DFT results

1. In2PSb in P3m1: PET-OMat-S (machine-learned potential) frequency of the lowest Γ-point optical mode (negative values denote imaginary frequencies) 36.63 cm-1
2. Sb2STe2, 2D sheet, biaxial strain ε_∥ = +1.2%: PBE0@PBE calculated minimum vertical band gap 2.015 eV
3. ordered Zr0.5Hf0.5O2 in P-4m2, #115: rev-vdW-DF2 atomic volume 11.1 Å³/atom
4. ordered Mg0.5Cd0.5S in P3m1, #156, -1% uniaxial strain parallel to [1-100]: DFT (PBE) calculated minimum vertical band gap 1.891 eV
5. δ-WN, +3.6% uniaxial strain parallel to [1-100]: DFT (LDA) calculated band gap 0.00 eV
6. InSbO2S2 in Cmmm: DFT (PBE) ΔE_f -0.70 eV/atom
7. WMoS2Te2 in P-6m2, #187, +1% (10-10) biaxial strain, out-of-plane dimension fixed: rev-vdW-DF2 elastic strain energy 1.126 meV per atom, average in-plane stress (tensile positive) 1.076 GPa
8. MnCoPtNi in Pmmm: DFT (PBEsol) atomic volume 11.9 Å³/atom
9. RuIr in P3m1, #156: r2SCAN+rVV10 (remark: doubtful: it includes the strain energy of another functional's geometry) ΔE_f -0.02 eV/atom
10. PdNi3Si4 in Pm, #6: PET-OMat-S (machine-learned potential) bulk modulus 158 GPa
11. Hf2CN in R-3m, #166, ε_biax = -0.5% in the (0001) plane: DFT (PBEsol) near-Fermi-level density of states (DOS, window half-width ≈ 0.2 eV) 0.226 states/eV per atom, elastic strain energy 1.083 meV per atom, average in-plane stress (tensile positive) -2.866 GPa
12. hexagonal Pt2Si: DFT (PBE) atomic volume 14.9 Å³/atom [experiment: Pt2Si (I4/mmm): volume 15.49 Å³/atom (diffraction)]
13. rock-salt ZrC in Fm-3m: revPBE near-Fermi-level density of states (DOS, window half-width ≈ 0.2 eV) 0.153 states/eV per atom, avg. Fermi velocity v_F 5.592 10⁵ m/s, Hill-averaged shear modulus G_H 158.0 GPa, E_VRH 381.1 GPa, C11 444.3 GPa, C12 101.9 GPa [experiment: shear modulus 172 GPa (single crystal, 298 K), Young's modulus 407 GPa (single crystal), C11 472 GPa (cubic, single crystal, 298 K), C12 100 GPa (roughly, at room temperature, from phonon dispersion curves)]
14. TaVN2 in P-6: PET-OMAD-S (machine-learned potential) Hill-averaged shear modulus G_H 163.0 GPa, E_VRH 413.5 GPa, C11 484.1 GPa, C12 231.9 GPa, C13 152.2 GPa, C33 640.1 GPa
15. Sn2GeSi3N8 in Pm, #6, ε_biax = -3% in the (001) plane: SevenNet-l3i5 (machine-learned potential) atomic volume 12.6 Å³/atom
16. CoAg in P-6m2, -3.6% uniaxial strain along [11-20]: DFT (LDA) near-Fermi-level density of states (DOS, window half-width ≈ 0.2 eV) 1.310 states/eV per atom, avg. Fermi velocity v_F 2.637 10⁵ m/s, spin polarization near the Fermi level -75.98 %, largest local magnetic moment (spin contribution) 1.614 μ_B, elastic strain energy 11.46 meV per atom, uniaxial tensile stress (negative in compression) -8.473 GPa